With DFT-HSE06, we obtain for Sb substituting for S in a sheet of GaS (1 in 18) a theoretical largest energy gap near the Fermi level of 2.011 eV, a theoretical HOMO-LUMO gap of 0.765 eV, a net μ<sub>spin</sub> per cell of 1 Bohr magnetons and a highest spin moment of any atom of 0.252 Bohr magnetons. With PET-MAD-S 1.6 (machine-learned potential), we obtain for Rh<sub>3</sub>Hf<sub>3</sub>SiGe<sub>2</sub> (space group P-6, No. 174) a ΔH<sub>f</sub> of -0.99 eV atom⁻¹. With vdW-DF2, we obtain for bismuth replacing germanium (site 2 of 2) in ordered Ge<sub>0.75</sub>Si<sub>0.25</sub>O<sub>2</sub> (space group C2, No. 5) (16.7% Bi-doped) a theoretical largest energy gap near the Fermi level of 2.763 eV and a theoretical HOMO-LUMO gap of 0.462 eV. With AM05, we obtain for a (001) film of SrSi2 (about 8 Å thick, with Pb for the outermost Si) an electron work function of 3.27 eV. With optB88-vdW, we obtain for zirconium replacing scandium (site 2 of 2) in InSc<sub>4</sub>YN<sub>6</sub> (space group C2/m, No. 12) (1 out of 12) (remark: doubtful: it includes the strain energy of another functional's geometry) an energy of substitution of 0.33 eV. With DFT-PBEsol, we obtain for Zn<sub>3</sub>Mg<sub>3</sub>TeSe<sub>5</sub> (space group P31m, No. 157) an electron effective mass of 0.12 m_0. With DFT-r2SCAN, we obtain for hafnium replacing tungsten in TiWSi<sub>2</sub> (space group P-6m2, No. 187) (1 out of 9) (remark: doubtful: it includes the strain energy of another functional's geometry) an energy of substitution of -0.57 eV. With DFT-PBEsol, we obtain for a neutral missing oxygen atom in t-HfO<sub>2</sub> (24-atom supercell at -3% equibiaxial strain parallel to (001), O-rich growth conditions) (remark: doubtful) a defect formation enthalpy ΔH<sub>f</sub> of 6.05 eV. Calculations on Nb<sub>3</sub>TaAsP<sub>3</sub> (space group Cm, No. 8) with LAK (remark: doubtful: it includes the strain energy of another functional's geometry) yield a ΔH<sub>f</sub> of -0.92 eV atom⁻¹. With DFT-PBEsol, we obtain for a neutral Sn vacancy (site 2 of 2) in Sn3N4 (space group P31c) (28-atom cell) a mean radial displacement of the defect's first coordination shell (positive outward) of 0.189 Å and a maximum host-atom displacement of 0.603 Å. Calculations on neutral interstitial fluorine in FeBiO<sub>2</sub>S (space group P4mm, No. 99) (relative to the pure elements, supercell of 30 atoms) with DFT-PBE yield a defect formation enthalpy ΔH<sub>f</sub> of -1.00 eV. Calculations on the ordered Al<sub>0.5</sub>Ga<sub>0.5</sub>As(010) surface (space group Cm, No. 8) (slab thickness = 9.9 Å) with PBE+D3(BJ) (remark: doubtful: it includes the strain energy of another functional's geometry) yield a surface energy γ of 0.83 J/m^2. With DFT-PBEsol, we obtain for a neutral missing indium atom in NaCl-type InTe (32-site supercell) a density of states within about 0.4 eV of the Fermi energy of 0.409 states/eV per atom. With DFT-PBE, we obtain for a neutral missing tantalum atom in TaSbO<sub>5</sub> (space group C2/m, No. 12) (relative to the pure elements, supercell of 28 atoms) a defect formation enthalpy ΔH<sub>f</sub> of 16.76 eV. With WC, we obtain for a (100) film of BaZn2Sn2 (about 7 Å thick, with Cs for the outermost Ba) an electron work function of 3.43 eV. Calculations on the (100) surface of TiWO5 (space group Pmn21) (5.7 Å film) with DFT-PBE (remark: doubtful: it includes the strain energy of another functional's geometry) yield a surface energy γ of 0.60 J/m^2. Calculations on the pyrite-type NiS<sub>2</sub>(001) surface (space group Pa-3, No. 205) (slab thickness = 5.5 Å) with DFT (LDA) (remark: doubtful: it includes the strain energy of another functional's geometry) yield a surface energy γ of 0.54 J/m^2. With MACE-MPA-0 (machine-learned potential), we obtain for a neutral missing rubidium atom (4-fold site) in SnRb<sub>2</sub>O<sub>2</sub> (space group P2<sub>1</sub>2<sub>1</sub>2<sub>1</sub>, No. 19) (relative to the pure elements, supercell of 40 atoms) a defect formation enthalpy ΔH<sub>f</sub> of 1.46 eV. With GFN1-xTB (tight binding), we obtain for W<sub>3</sub>NbSe<sub>3</sub>S<sub>5</sub> (space group Pm, No. 6) (remark: doubtful: it relaxed to a cell whose proportions differ from the given one's by over 8%) a density of states within about 0.4 eV of the Fermi energy of 0.419 states/eV per atom and a mixing enthalpy with respect to Pm NbW<sub>3</sub>Se<sub>8</sub> and Pm NbW<sub>3</sub>S<sub>8</sub> of -31.01 meV/atom. With DFT-PBE, we obtain for a (010) film of TiSi2 (about 8 Å thick, with Ge for the outermost Si) a theoretical band gap of 0.00 eV. In experiments on bulk CrSiTe3 (layered rhombohedral R-3), the band gap is 0.4 eV (single crystal, 300 K, UV-visible absorption). With r²SCAN+rVV10, we obtain for a freestanding sheet of CrSiTe<sub>3</sub> (space group R-3, No. 148) (1 layer thick) a theoretical band gap of 0.76 eV. When GeO2 (P3221) is measured, the band gap is 6.6 eV (hexagonal, quartz type). With PBE0@PBE, we obtain for alpha-quartz GeO<sub>2</sub> a theoretical band gap of 5.82 eV. With PBE+D4, we obtain for a freestanding sheet of ordered GaSe<sub>0.5</sub>Te<sub>0.5</sub> (remark: doubtful) an ionization energy of 5.37 eV. With PBE+D3(BJ), we obtain for a freestanding sheet of 3R-MoSSe (space group R3m, No. 160) (2-layer-thick film) (remark: doubtful) an electron affinity of 3.60 eV.